Simulation summary

Compound; Space group; Functional; Rigidity modulus [GPa]; Young's modulus of elasticity [GPa]; expt.
Ac7Rh5; C2/m; r2SCAN; 19; 51; -
full-Heusler Co2MnAl; -; r2SCAN; 118; 296; -
A-site-ordered perovskite DyCu3Mn4O12; -; r2SCAN; 115; 297; -
KPt2In3; C2/m; r2SCAN; 22; 59; -
LiVO3 (lithium metavanadate); R-3; r2SCAN; 56; 141; -
RbAc3Pt8; R3m; r2SCAN; 44; 119; -
B3 zinc oxide; -; r2SCAN; 41; 113; "ZnO (P63mc): Young's modulus = 123.5 GPa (bulk reference value, conventional grain size); ZnO (wurtzite, P63mc): shear modulus = 43 GPa (single crystal, average computed from measured stiffnesses)"
Li4CuAl3O8; R-3m; r2SCAN; 106; 258; -
tau-Hf2Ni21B6; -; r2SCAN; 95; 253; -
B2 PdAl; Pm-3m; r2SCAN; 60; 161; -
Pb27Ti2MoO33; P1; r²SCAN+rVV10; 21; 54; -
NiRhGe2; Pmc21; r2SCAN; 70; 183; -
Ca16RuSi7O32; Cm; r2SCAN; 50; 128; -
Ba9Ge4O; I4/m; r²SCAN+rVV10; 16; 41; -
rock salt nickel oxide; -; r²SCAN+U; 108; 277; shear modulus = 90.77 GPa (single crystal, 298 K), Young's modulus = 231.9 GPa (single crystal, 298 K)
InAlBi2; I-42d; r2SCAN; 21; 54; -